Simulation summary

crystal  symmetry  system  observed  method  remark  result
La2W2C3  C2/m, monoclinic  -  -  GGA-PBEsol  -  average DOS within approximately ±0.2 eV of the Fermi level 0.387 states/eV per atom
MgY2  I4/mmm, tetragonal  -  -  MEAM (force field)  -  cell volume per atom 28.9 Å3/atom
Mg3Zn3S2Se4  P3m1  -  -  PET-MAD-S 1.6 (machine-learned potential)  -  formation enthalpy -1.23 eV per atom
C10H14N4NiO10  P-1, triclinic  -  -  PBEsol+SOC  -  maximum local spin moment 1.558 Bohr magnetons; largest orbital moment magnitude on any atom 0.126 Bohr magnetons
Cu3Au-type PtCu3  -  ε_[110] = +1.5%, uniaxial  -  MEAM (force field)  -  strain energy 1.114 meV atom⁻¹; uniaxial stress (tension positive) 1.814 GPa
AuNi2InSb  P3m1  -  -  HSE  -  bulk modulus B0 126 GPa
Fe2Rh8Zn2SnPb3  I4/mmm, tetragonal  ε_[001] = -0.8%, uniaxial  -  PBEsol+DMFT  -  theoretical band gap 0.00 eV
NaIn2Br3  C2/m, monoclinic  C2 atomic arrangement with 50% mixed pairs  -  EV93  -  conduction-band effective mass 0.47 m0
tetragonal BaNi2As2  I4/mmm, tetragonal  -  -  GGA-PBEsol  -  average DOS within approximately ±0.2 eV of the Fermi level 0.770 states/eV per atom
La3PtPd8  R-3m  -  -  r²SCAN  -  average DOS within approximately ±0.4 eV of the Fermi level 0.498 states/eV per atom; modulus of rigidity (Hill average) 37.18 GPa; Young's modulus (Voigt–Reuss–Hill average) 101.8 GPa; single-crystal elastic constant C11 196.4 GPa; single-crystal elastic constant C12 114.4 GPa; single-crystal elastic constant C13 86.92 GPa
C6H7FO3  P1  at 4 GPa  C6H7FO3 (P1) at ambient pressure: volume 8.39 Å³/atom (150 K, diffraction)  HSE06+D3  -  cell volume per atom 7.1 Å3/atom
Ru2CoPt4Al  P4/mmm  on the lattice of Ru2CoPt4Cu  -  r²SCAN  -  magnetic moment per atom 0.49 μ_B/atom
MgGaAlSe2TeS  P1, triclinic  P1 atomic arrangement with 67% mixed pairs  -  GGA-PBEsol  -  formation enthalpy -0.79 eV per atom
TiCoCu  I4mm, tetragonal  (001) biaxial strain, ε = +2.4%  -  PBEsol+DMFT  -  maximum long-time d-shell magnetic moment in the paramagnetic phase 0.402 Bohr magnetons; largest instantaneous d-shell magnetic moment 1.620 Bohr magnetons; QP mass enhancement 1.538
Ta4Ir  I4/m, tetragonal  -  -  HISS  -  theoretical band gap 0.00 eV
LaScCu2Ni2  P-3m1, trigonal  -  -  HSE  doubtful: it includes the strain energy of another functional's geometry  formation enthalpy -0.27 eV per atom
boron antimonide (BSb)  P42/mnm, tetragonal  [110], [001] shear strain component = +1.2%  -  GGA-PBEsol  -  theoretical lowest direct bandgap 0.706 eV
Cd2Si2SbPAs2  C2  -  -  PET-OMAD-S (machine-learned potential)  -  formation enthalpy -0.07 eV per atom
Fe14CoNi  I4/mmm  -1% biaxial strain in the (001) plane  -  GGA-PBEsol  -  magnetic moment per atom 2.19 μ_B/atom
VNi3Se4  Imm2, orthorhombic  -  -  GGA-PBEsol  -  formation enthalpy -0.39 eV per atom
TiIr  Pmma, orthorhombic  -  TiIr (P4/mmm): volume 15.21 Å³/atom (diffraction)  SCAN  -  cell volume per atom 14.5 Å3/atom
FePd3  P4/mmm, tetragonal  -  FePd3 (Cu3Au type, Pm-3m): ordered moment 2.73 μB (for Fe, 300 K, neutron diffraction and magnetization)  HSE  -  average DOS within approximately ±0.4 eV of the Fermi level 0.582 states/eV per atom; spin polarization near EF -17.96 %; maximum local spin moment 3.906 Bohr magnetons
Sr2SH2  P-3m1, trigonal  [1-100], [0001] shear strain component = +6.75%  -  sX-LDA  -  photon energy at which the absorption coefficient reaches 10 μm⁻¹ 3.701 eV; reflectance R at λ = 589 nm 12.27 %; real part of the complex refractive index at 589 nm 2.078; Im(ñ) at 589 nm 0.000; real part of the complex refractive index at 193 nm 2.211; Im(ñ) at 193 nm 1.180
CoRhAu  P4/nmm, tetragonal  -  -  GGA-PBEsol  -  average DOS within approximately ±0.2 eV of the Fermi level 1.326 states/eV per atom; spin polarization near EF -21.54 %; maximum local spin moment 1.708 Bohr magnetons; orbital moment m_orb of the most strongly magnetic element 0.061 Bohr magnetons